Computed values

| compound | space group | case | experiment | theory | remark | cell volume per atom [Å3/atom] |
|---|---|---|---|---|---|---|
| MoWS3Se | P3m1 | superlattice with a 1 + 1 repeat | - | PET-OMat-S+D3(BJ) (machine-learned potential) | - | 18.1 |
| Al2B2N2AsP | P3m1 | superlattice with a 2 + 2 repeat | - | PBE | - | 12.1 |
| Hg2TeSe | P3m1 | superlattice with a 3 + 3 repeat | - | PET-OMAD-S+D3(BJ) (machine-learned potential) | - | 30.5 |
| ZnSnO3 | R3m | - | - | rigid-ion Morse (force field) | - | 11.5 |
| Nb6GaSb | Pm-3 | superlattice with a 1 + 1 repeat | - | PBE | - | 18.0 |
| CsLaZr2O6 | Amm2 | - | - | PBE | - | 15.0 |
| Mn3Cu3Sn2 | P-6m2 | superlattice with a 1 + 1 repeat | - | PBE | - | 14.7 |
| Ca2Mg2As2IBr | Pmm2 | superlattice with a 2 + 2 repeat | - | PBEsol | - | 33.9 |
| FeCoNi | Pmm2 | superlattice with a 1 + 1 repeat | - | EAM (force field) | - | 11.2 |
| CoNiAsP | P3m1 | superlattice with a 1 + 1 repeat | - | PBE | - | 13.2 |
| cubic Laves phase CaIr2 | - | - | - | PET-OMAD-S (machine-learned potential) | - | 17.5 |
| wurtzite HgSe | - | - | HgSe (F-43m): volume 28.15 Å³/atom (diffraction) | PBEsol | doubtful | 29.1 |